First-principles data

WMoN (P2/m), (110) surface, 7.4 Å film by PBE => mean distance to the nearest neighbour 2.099 Å, distance between the film's outermost nuclei 5.687 Å, shortest distance between two atoms 2.050 Å
monoclinic MoReS2Te2 (Cm, #8), two-dimensional crystal, 1 layer by PET-OMAD-S (machine-learned potential) (remark: doubtful: it includes the strain energy of another functional's geometry) => formation energy -0.3 eV per atom
tetragonal C3HfNbTa (I4mm, #107), substitutional Mo on the Nb site (MoNb), 1 in 5 by r2SCAN => density of states within about 0.4 eV of the Fermi level 0.293 states/eV per atom
rock-salt SbY (Fm-3m, #225), substitutional As on the Sb site (AsSb), 1 in 16 by PBEsol => lattice constant a 6.098 Å, mean distance from the doped site to its 6 nearest neighbours 2.957 Å, change in volume per atom -1.073 %
trigonal SSeTe2Zr2 (P3m1, #156), substitutional Br on the Te site (BrTe) (site 1 of 2), 1 in 8 by PBE+D3(BJ) => substitution energy -1.3 eV
rhombohedral AlCd (R-3m, #166) by PBEsol => density of states within about 0.2 eV of the Fermi level 0.354 states/eV per atom
orthorhombic CN2Zr3 (Immm, #71) by PBE => volume 12 Å³ per atom
W2MoS6 (Cm), sheet, 3 layers by HSE06@PBE => theoretical smallest direct gap 2.164 eV
hexagonal Ba6BiN2Sb (P-6m2, #187), substitutional O on the N site (ON), 1 in 6 by BLYP => theoretical widest gap near the Fermi level 0.936 eV, theoretical gap between filled and empty levels 0.000 eV
orthorhombic GeSn (Imm2, #44) by r2SCAN (remark: doubtful) => density of states within about 0.4 eV of the Fermi level 0.094 states/eV per atom
BrC2IY2, substitutional S on the Br site (SBr) in a sheet, 1 in 4 by LDA (remark: doubtful) => work function 4.4 eV
hexagonal BaCoO3 by PBEsol => density of states within about 0.4 eV of the Fermi level 0.438 states/eV per atom, spin polarisation near the Fermi level -74.98 %, largest spin moment on one atom 0.775 μB; vs measured: ordered moment = 0.53 μB (hexagonal, chains of face-sharing CoO6 octahedra, for Co, neutron powder diffraction)